Calculated properties

Compound & Symmetry & Case & Theory & Atomic volume [A^3/atom] & lab value \\
\hline
GaSb3SeTe5 & Pm & - & r2SCAN+rVV10 & 30.9 & - \\
Sc3RuLiAg & I4/mmm, tetragonal & - & HSE06 & 19.0 & - \\
TeO2 & C2 & at 1.5 GPa & PBEsol & 14.3 & TeO2 (P41212) at ambient pressure: volume = 14.66 Å³/atom (diffraction) \\
ordered SnS0.25Te0.75 & R-3m, rhombohedral & - & LDA & 28.4 & - \\